When Lu4ZrSn3O14 in R-3m (on the lattice of Lu4Sn3GeO14) is calculated with DFT (PBEsol), the calculated minimum vertical band gap is 3.214 eV.
We ran BEEF-vdW on MnIr2Ga4 in R-3m and found that its DOS near E$_F$ (about ±0.2 eV) is 0.349 states/eV per atom, its spin polarization ratio near the Fermi energy is -19.44 % and its maximum local spin moment is 3.332 μ_B.
When Sc3GaAl3N7 in R3m is calculated with PET-MAD-S 1.6 (machine-learned potential), the elastic tensor component C$_{44}$ is 137.0 GPa, the ν (Hill average) is 0.217, the longitudinal sound velocity v$_l$ (polycrystalline) is 9.631 km/s, the transverse elastic wave velocity in the polycrystal is 5.789 km/s and the Debye temperature from elastic wave velocities is 893.3 K.
We ran RPA@r2SCAN on Ti2TaMoNi2 in P4mm (remark: doubtful: it includes the strain energy of another functional's geometry) and found that its E$_f$ is -0.21 eV/atom.
We ran TPSS on Ta$_2$O$_5$ in Cmmm (relaxed from Cmmm) and found that its atomic volume is 14.1 Å3/atom. Experiment gives Ta2O5 (Pmmm) a volume of 12.73 Å³/atom (diffraction).
We ran OFR2 on Cr in Im$\bar{3}$m (ε$_{biax}$ = +1% in the (001) plane, all other strains zero) and found that its DOS near E$_F$ (about ±0.2 eV) is 0.667 states/eV per atom, its average Fermi velocity is 5.331 10⁵ m/s, its energy difference ΔE with respect to the unstrained lattice is 4.624 meV/atom and its mean in-plane stress (negative in compression) is 6.651 GPa.
We ran rev-vdW-DF2 on LiCdCl$_3$ in Cmc2$_1$ and found that its calculated E$_{gap}$ is 3.01 eV.
When C$_{38}$H$_{52}$N$_2$S$_2$ in P$\bar{1}$ is calculated with HSE06+D3, the atomic volume is 8.6 Å3/atom. As measured, it has a volume of 8.95 Å³/atom (100 K, diffraction).
When SrHOBr in P63mc is calculated with HSE06+BSE, the real part of the complex refractive index at 589 nm with excitonic effects is 1.898.
We ran DFT (r2SCAN) on CaLa$_2$CoBi in Imma (ε$_{biax}$ = +1% in the (001) plane, all other strains zero) and found that its mean nearest-neighbour distance is 2.844 Å, its minimum first-shell coordination distance d$_{min}$ of Bi is 3.734 Å and its maximum first-shell bond length around bismuth is 3.806 Å.
When MgIrRuCoC in Pmmm is calculated with OFR2, the DOS near E$_F$ (about ±0.2 eV) is 0.636 states/eV per atom.
We ran PET-OMat-S (machine-learned potential) on Pb2GeBeTe4 in Cmmm and found that its Voigt–Reuss–Hill shear modulus is 15.45 GPa, its aggregate Young's modulus Y (VRH) is 39.91 GPa, its ν (Hill average) is 0.291, its longitudinal sound velocity v$_l$ (polycrystalline) is 2.808 km/s, its transverse elastic wave velocity in the polycrystal is 1.523 km/s and its Debye temperature from elastic wave velocities is 160.4 K.
We ran DFT (r2SCAN) on GaAl5P4As2 in Cm (+2% biaxial strain in the (001) plane) and found that its hole effective mass m$_h$* harmonically averaged over directions is 0.377 mₑ, its energy difference ΔE with respect to the unstrained lattice is 8.110 meV/atom and its mean in-plane stress (negative in compression) is 3.009 GPa.
When TiCuAl$_2$ in P4/mmm is calculated with DFT (PBEsol), the E$_f$ is -0.34 eV/atom.
When V2Re7 in P-3m1 (-1.6% biaxial strain in the (0001) plane) is calculated with PET-OMAD-S (machine-learned potential), the atomic volume is 14.0 Å3/atom.
We ran SevenNet-0 (machine-learned potential) on W$_2$AlC in P6$_3$/mmc and found that its bulk modulus is 197 GPa.
We ran DFT (r2SCAN) on ordered Ta$_{0.2}$Nb$_{0.8}$ in C2/m and found that its atomic volume is 18.0 Å3/atom.
We ran HSE06+D3 on C6H6S6 in P21/c and found that its calculated minimum vertical band gap is 3.539 eV.
We ran MVS on CO2 in P42/mnm and found that its electron band mass is 0.70 mₑ.
We ran PET-OMat-S (machine-learned potential) on La$_2$AgAuIn$_4$ in Amm2 and found that its lowest zone-centre optic mode frequency (negative when imaginary) is 52.47 cm^-1.
We ran rMS-RPBEl on Ba$_2$Y$_2$Si$_2$O in I4/mmm and found that its E$_f$ is -1.25 eV/atom.
When ordered SnSe$_{0.5}$Te$_{0.5}$ in Cm is calculated with r2SCAN+rVV10, the avg. NN distance at the Sn site (5 neighbors) is 3.111 Å.
When AgInSeTe in R3m (-1.2% biaxial strain parallel to (0001)) is calculated with WC, the DOS near E$_F$ (about ±0.2 eV) is 0.290 states/eV per atom and the average Fermi velocity is 3.219 10⁵ m/s.
We ran PET-OMAD-S (machine-learned potential) on TeO3 in R-3c (-2.4% uniaxial strain along [0001]) and found that its energy difference ΔE with respect to the unstrained lattice is 3.010 meV/atom and its applied uniaxial stress (σ > 0 for tension) is -3.069 GPa.